Calculated properties

Formula & Symmetry & System & measured & Method & Remark & Result \\
\hline
BaPb$_{3}$ & R$\bar{3}$m & +2% [0001] uniaxial strain & - & PET-MAD-S 1.6 (machine-learned potential) & - & strain energy 1.880 meV/atom; stress along the uniaxial loading direction (positive for tension) 0.878 GPa \\
palladium diselenide (PdSe$_{2}$) & - & nanosheet & - & DFT-r2SCAN & - & orientationally averaged effective hole mass (harmonic average) 1.054 m_e; mean 2D Young's modulus 50.79 N/m \\
RbLaS2 & R-3m & +1.6% uniaxial strain along [0001] & - & DFT-PBEsol & - & conduction-band effective mass 0.64 m_e \\
manganese nickel nitride (Mn$_{3}$NiN) & Pm$\bar{3}$m & - & - & DFT (LDA) & - & near-Fermi-level density of states (DOS, window half-width ≈ 0.2 eV) 1.332 states/eV per atom; highest spin moment of any atom 0.000 μ_B; spin polarisation in the vicinity of the Fermi level -9.93 % \\
AlB3N4 & Imm2 & - & - & GFN1-xTB (tight binding) & doubtful: it relaxed to a cell whose proportions differ from the given one's by over 8%; without LO-TO splitting & maximum zone-center phonon frequency (no LO-TO splitting) 1441 cm-1 \\
GaAl5N3P3 & P3m1 & - & - & DFT-PBEsol & - & compression modulus 117 GPa \\
wurtzite InN & P63mc & +2% biaxial strain in the (0001) plane & unstrained InN (P63mc): volume = 15.39 Å³/atom (diffraction) & DFT-PBEsol & - & average volume per atom 15.8 Å^3/atom \\
GaBC & P$\bar{6}$m2 & - & - & MACE-MPA-0 (machine-learned potential) & doubtful: it relaxed to a cell whose proportions differ from the given one's by over 8% & average volume per atom 11.6 Å^3/atom \\
Rh2Sb & Fm-3m & - & Rh2Sb (Pnma): volume = 15.89 Å³/atom (diffraction) & MACE-MPA-0 (machine-learned potential) & - & average volume per atom 18.2 Å^3/atom \\
ScSnSbTe$_{4}$ & - & nanosheet & - & DFT (LDA) & - & mean 2D Young's modulus 82.34 N/m \\
LiLu$_{2}$Pt & Fm$\bar{3}$m & +1.6% strain along [001], no Poisson relaxation & - & DFT-PBEsol & - & average nearest-neighbour interatomic distance 2.958 Å; d$_{min}$(Pt–first shell) 2.958 Å; distance from Pt to its farthest first-shell neighbor 2.958 Å \\
cubic perovskite strontium titanium oxide & - & under +2.25% shear between [110] and [001] & - & DFT-PBE & - & strain energy 2.105 meV/atom; stress in shear 2.465 GPa \\